Q: What does PBE give for the (010) face of Ag2LiBr3 in #65 (8.4 Å thick film) (remark: doubtful: it includes the strain energy of another functional's geometry)?
A: The E_surf is 0.1 J/m^2.

Q: What does PBE give for the neutral Li interstitial (Li_{i}) in Cr2ZnO4 in #141 (28-atom supercell)?
A: The maximum atomic displacement in the host lattice is 0.325 Å.

Q: What does PBE give for Cs3Rb5Pb2Cl12 in R32?
A: The formation enthalpy is -1.8 eV/atom.

Task: estimate the PBEsol result for the (010) face of Al3Ag in #166 (4.3 Å thick film).
Answer: vacuum work function 4.4 eV

Q: What does PBEsol give for the (100) face of D0a Ni3Ta (8.5 Å thick film)?
A: The DOS within ~0.2 eV of E_F is 0.702 states/eV per atom.

Q: What does PBEsol give for the (100) face of BiZnCaF in #129 (4.2 Å thick film)?
A: The VBM depth below vacuum is 3.1 eV.

Q: What does PBEsol give for substitutional Nb on the Hf site (NbHf) (next to 2 S, 2 Se and 2 Te) in a sheet of Hf2SSe2Te (8.33% Nb-doped)?
A: The DOS within ~0.4 eV of E_F is 0.277 states/eV per atom.

Task: estimate the PET-OMat-S (machine-learned potential) result for substitutional Sb on the Ge site (SbGe) in ordered Ge0.125Si0.875 in #146 (substituted fraction x = 1/4).
Answer: substitution energy 0.4 eV

Q: What does LDA give for the (100) surface of monoclinic CoGe in C2/m (5.7 Å film)?
A: The vacuum work function is 4.3 eV.

Task: estimate the PBE result for Pb substituting for Sb in LaSbTe in P4/nmm (1 in 8).
Answer: substitution energy 0.7 eV

Task: estimate the SevenNet-0 (machine-learned potential) result for CuNiCoRu in #119.
Answer: bulk modulus B 202 GPa

Task: estimate the PBEsol result for Al4CoRh2Ru in #99.
Answer: lattice parameter a 2.945 Å, c-axis length 11.71 Å, crystallographic density D_x 7.744 g/cm3, average nearest-neighbor distance 2.527 Å and mean nearest-neighbour (NN) distance of cobalt for a coordination number of 8 2.498 Å

Q: What does HSE06@PBE give for PbCl2-type SnCl2?
A: The calculated largest spacing between adjacent energy levels near the Fermi level is 3.921 eV and the calculated gap between the highest occupied and lowest unoccupied levels is 3.921 eV.
Experiment gives SnCl2 (Pnma) a band gap of 3.9 eV (300 K, diffuse reflectance).

Q: What does PBE give for Nb?
A: The DOS within ~0.4 eV of E_F is 1.345 states/eV per atom.

Task: estimate the r2SCAN result for substitutional Zr on the Y site (ZrY) in YLiSe2 in #166 (25% Zr-doped) (remark: doubtful: the moment doesn't fit the electron count, so bands are partly filled on this k-mesh).
Answer: calculated largest spacing between adjacent energy levels near the Fermi level 1.490 eV and calculated gap between the highest occupied and lowest unoccupied levels 0.000 eV

Task: estimate the PBE result for substitutional Ge on the Bi site (GeBi) in BiAgK2 in #63 (25% Ge-doped).
Answer: net μ_spin per cell 1 μ_B and max. atomic spin moment m_s 0.225 μ_B

Task: estimate the HSE06 result for SnHf2SiO8 in #119.
Answer: calculated band gap 5.3 eV

Q: What does PBEsol give for substitutional S on the As site (SAs) (next to 2 Ge and 1 Si) in a sheet of Ge3Si3P4As2 (substituted fraction x = 1/6) (remark: doubtful)?
A: The vacuum work function is 3.9 eV.

Task: estimate the PBE result for the (100) face of orthorhombic MnP in #62 (10.4 Å thick film).
Answer: vacuum work function 4.8 eV

Task: estimate the GFN1-xTB (tight binding) result for substitutional Al on the Zr site (AlZr) (next to 3 S and 3 Se) in ZrSSe in #1 (substituted fraction x = 1/12) (remark: doubtful: it relaxed to a cell whose proportions differ from the given one's by over 8%).
Answer: calculated gap between the highest occupied and lowest unoccupied levels 0.000 eV

Q: What does r2SCAN give for the (100) face of WTiO4 in #119 (3.9 Å thick film)?
A: The average nearest-neighbor distance is 1.843 Å, the vertical distance between the film's topmost and bottommost nuclei is 2.879 Å and the minimum atomic pair distance r_min is 1.751 Å.

Task: estimate the PBEsol result for substitutional Ge on the In site (GeIn) in In2S3 in #167 (substituted fraction x = 1/12).
Answer: substitution energy 1.3 eV

Task: estimate the r2SCAN result for a neutral Al-site vacancy (VAl) in Al2Rh in #123 (24-atom supercell).
Answer: mean radial shift ⟨Δr⟩ of the defect's first neighbours (negative if inward) -0.038 Å and maximum atomic displacement in the host lattice 0.119 Å

Task: estimate the PBEsol result for the (0001) face of rhombohedral Sb in #166 (7.4 Å thick film).
Answer: vacuum work function 4.3 eV
Measurements on Sb (R-3m) find a work function of 4.7 eV.